Simulation summary

According to PBE+D3, tetragonal SnGeO4 [P-42_1m] has an atomic volume of 11.3 A^3/atom. At the PBE+D3(BJ) level, tetragonal LaOBiS2 shows an atomic volume of 22.5 A^3/atom. According to PET-MAD-S 1.6 (machine-learned potential), monoclinic IrPt3Ge2Si2 [Pm] (biaxial ε∥ = +1%, (001) plane) has an atomic volume of 15.8 A^3/atom. As measured, K2SeBr6 (Fm-3m) at ambient pressure has a volume of 30.91 Å³/atom (diffraction). At the MACE-MPA-0 (machine-learned potential) level, K2SeBr6 [Fm-3m] (at 1 GPa) shows an atomic volume of 32.5 A^3/atom. As measured, Nb (Im-3m) has a volume of 17.98 Å³/atom (diffraction). At the optB86b-vdW level, body-centered cubic Nb shows an atomic volume of 18.0 A^3/atom. At the PBEsol level, tetragonal GeSi3 [P-4m2] (biaxial ε∥ = -1.5%, (100) plane) shows an atomic volume of 20.3 A^3/atom. According to MACE-MPA-0 (machine-learned potential), monoclinic Cu4In3GaO8 [P2/m] (under 6 GPa) has an atomic volume of 13.0 A^3/atom. At the PBE+D3(BJ) level, trigonal Mo4SSe7 [P3m1] (biaxial ε∥ = -3.6%, (0001) plane) shows an atomic volume of 18.3 A^3/atom. As measured, unstrained GeO2 (P42/mnm) has a volume of 9.26 Å³/atom (diffraction). At the LDA level, alpha-cristobalite GeO2 (biaxial ε∥ = -2.4%, (001) plane) shows an atomic volume of 12.5 A^3/atom. Measurements on Fe2AlB2 (Cmmm) find a volume of 9.28 Å³/atom (diffraction). At the PBEsol level, orthorhombic Fe2AlB2 [Cmmm] shows an atomic volume of 9.0 A^3/atom. As measured, unstrained Bi (R-3m) has a volume of 35.38 Å³/atom (diffraction). At the PBEsol level, Bi-IV [Cmce] (+1.6% biaxial strain in the (001) plane) shows an atomic volume of 31.5 A^3/atom. At the MACE-MPA-0 (machine-learned potential) level, Ru2PtNiSi4 [Pm] shows an atomic volume of 13.8 A^3/atom. According to PBE, trigonal MgCdSe2 [P3m1] (P3m1 atomic arrangement with 12% mixed pairs) has an atomic volume of 28.4 A^3/atom. According to EAM (force field), tetragonal CoAl4 [I4/mmm] has an atomic volume of 15.5 A^3/atom. According to PBE+D3(BJ), MgZnCl4 [C2/m] (+1.6% biaxial strain in the (100) plane) has an atomic volume of 22.3 A^3/atom. At the PBEsol level, hexagonal SiGe [P6_3/mmc] shows an atomic volume of 17.8 A^3/atom. Measurements on unstrained GaN (P63mc) find a volume of 11.52 Å³/atom (diffraction). At the revPBE+D3(BJ) level, wurtzite GaN [P6_3mc] (biaxial ε∥ = +2%, (0001) plane) shows an atomic volume of 11.9 A^3/atom. According to LDA, trigonal TaHf5C4Si2 [P-3m1] has an atomic volume of 13.7 A^3/atom. Experimentally, unstrained Si3N4 (P31c) has a volume of 10.49 Å³/atom (diffraction). At the GFN1-xTB (tight binding) level, α-Si3N4 [P31c] (biaxial ε∥ = +0.5%, (11-20) plane) shows an atomic volume of 11.5 A^3/atom. According to LDA, monoclinic ZrTiO4 [P2_1] has an atomic volume of 10.3 A^3/atom. According to MACE-MPA-0 (machine-learned potential), selenospinel CuRh2Se4 (biaxial ε∥ = +1.6%, (001) plane) has an atomic volume of 20.5 A^3/atom. According to PET-MAD-S 1.6 (machine-learned potential), orthorhombic RhIrO4 [Cmmm] (biaxial ε∥ = +2%, (100) plane) has an atomic volume of 10.8 A^3/atom. According to PBEsol, rhombohedral B4NPSb2 [R3m] has an atomic volume of 13.4 A^3/atom. Measurements on unstrained Ag (P63/mmc) find a volume of 17.81 Å³/atom (diffraction). According to PBE, hcp Ag [P6_3/mmc] (biaxial ε∥ = -2%, (0001) plane) has an atomic volume of 17.5 A^3/atom. At the MACE-MPA-0 (machine-learned potential) level, Os4GeSi3 [R3] (-1.5% biaxial strain in the (11-20) plane) shows an atomic volume of 13.6 A^3/atom. At the PBE level, SnSiO4 [P21] (at 7.5 GPa) shows an atomic volume of 12.1 A^3/atom. According to PET-OMAD-S (machine-learned potential), orthorhombic In2GaP3 [Imm2] (uniaxially strained by +0.8% along [010]) has an atomic volume of 23.6 A^3/atom. According to GFN1-xTB (tight binding), trigonal InGa2BN4 [P3m1] has an atomic volume of 12.0 A^3/atom. At the RPBE level, Ga3AlAs4 [P3m1] shows an atomic volume of 25.0 A^3/atom. According to r²SCAN, trigonal GeSi11 [P3m1] has an atomic volume of 20.4 A^3/atom. At the MACE-MPA-0 (machine-learned potential) level, orthorhombic MgCd2Se3 [Immm] shows an atomic volume of 22.8 A^3/atom. At the PBEsol level, tetragonal InBP2 [P-4m2] (biaxial ε∥ = +1.5%, (001) plane) shows an atomic volume of 17.9 A^3/atom.